First-principles data

With DFT-LDA, we obtain for V2NbN3 [P-6] ((0001) plane strained biaxially by +1.5%) an electronic DOS in a window of about ±0.2 eV centered on the Fermi energy of 0.263 states/eV per atom, a strain energy Es of 9.293 meV atom⁻¹ and a mean biaxial stress (tension positive) of 10.41 GPa. Calculations on W2MoSi6 [C222] ((001) plane strained biaxially by +0.5%) with DFT (PBE) yield a volume per atom of 14 Å3/atom. As measured, unstrained PbSb2O6 (P-31m) has a volume of 14.49 Å³/atom (diffraction). Calculations on rosiaite-type PbSb2O6 ((10-10) plane strained biaxially by +2.4%) with PET-OMat-S (machine-learned potential) yield a volume per atom of 16 Å3/atom. Calculations on Li2VSe2 [P-4m2] with SevenNet-l3i5 (machine-learned potential) (remark: without LO-TO splitting) yield a top zone-centre optical mode of 371 cm⁻¹. Calculations on a sheet of Bi2Te2Se (-0.8% biaxial strain in its plane) with DFT (PBEsol) yield a CBM depth below vacuum of 4.5 eV. Calculations on SnSi4C5 [R3m] (at 12 GPa) with r2SCAN meta-GGA yield a volume per atom of 11 Å3/atom. With DFT (PBE), we obtain for Al5NP4 [Imm2] (-1.6% [010] uniaxial strain) a cell parameter a of 3.728 Å, a lattice parameter b of 18.56 Å, a unit-cell edge length c of 5.268 Å, a ρ_calc of 2.486 g cm⁻³, a nearest-neighbor distance averaged over all atoms of 2.194 Å and a shortest N–X distance (X in the first shell) of 1.928 Å. Calculations on PbRuO3 [Pm-3m] (at 10 GPa) with RPBE yield a DOS at EF of 0.546 states/eV per atom, a spin polarization around the Fermi energy of -7.66 % and a maximum local spin moment of 0.954 μ_B.